NbO2 (niobium oxide) (space group P6_3/mmc); optB88-vdW (remark: doubtful: it includes the strain energy of another functional's geometry); ΔH_f -2.52 eV per atom; vs experiment: NbO2 (I41/a): formation enthalpy -796 kJ/mol (298 K, thermochemical tables)
Rh-Cu-Al compound Rh4CuAl5 (space group P4/mmm), +2.4% biaxial strain in the (001) plane; BLYP; atomic volume 14.4 Å^3/atom
Ca6Cd2N (space group Fm-3m), +0.5% biaxial strain in the (111) plane; HSE; atomic volume 29.5 Å^3/atom
Zr3Ta5Si8 (space group Pm); SCAN; DOS within ~0.4 eV of E_F 0.447 states/eV per atom